Calculated properties

formula  symmetry  expt.  method  remark  calculated band gap E_g [eV]
Sr₂MgP₂  Cmc2₁, orthorhombic  -  hybrid DFT (HSE06)  -  2.0
Ga5Ge2  C2/m  -  DFT (r2SCAN)  -  0.1
La₃Ru₇  P6₃/mcm, hexagonal  -  DFT (r2SCAN)  -  0.0
TmFe4Al8  I4/mmm  -  DFT (r2SCAN)  4f levels left out  0.0
CrReO₄  P1̄, triclinic  -  r²SCAN+U  -  0.4
C21N  P-1  -  hybrid DFT (HSE06)  -  0.2
Rh₂GeS₅  P1̄, triclinic  -  r²SCAN+rVV10  -  0.5
ordered Sc₀.₇₅Al₀.₂₅N  Cmc2₁, orthorhombic  -  DFT (r2SCAN)  -  0.4
Bi3GaTe6  Cm  -  r²SCAN+rVV10  -  0.0
TeO₂ (tellurium dioxide)  P2₁/c, monoclinic  TeO2 (α, P41212): optical gap = 3.75 eV  hybrid DFT (HSE06)  without spin-orbit coupling  0.0
BiGeRuO₇  Cc, monoclinic  -  r²SCAN+rVV10  -  0.1
Cr₂O₃ (chromium(III) oxide)  R3̄c, rhombohedral  band gap = 3.4 eV  hybrid DFT (HSE06)  -  4.5
Y₂C₃Sb  Cm, monoclinic  -  r²SCAN+rVV10  -  0.0
BaCuScS₃  Cmcm, orthorhombic  optical gap = 2.06 eV (at an unstated temperature, by diffuse reflectance, on a powder)  hybrid DFT (HSE06)  -  1.8
CoInIrS4  Cm  -  r²SCAN+rVV10  -  0.2
delafossite YCuO₂  R3̄m, rhombohedral  YCuO2 (phase not stated): optical gap = 3.5 eV  DFT (r2SCAN)  -  2.9